In the lab, Sr2YTaO6 (P21/c) shows a volume of 14.04 Å³/atom (293 K, diffraction). Calculations on strontium yttrium tantalate in I4/m, No. 87 with r2SCANh yield an atomic volume of 14 Å^3/atom.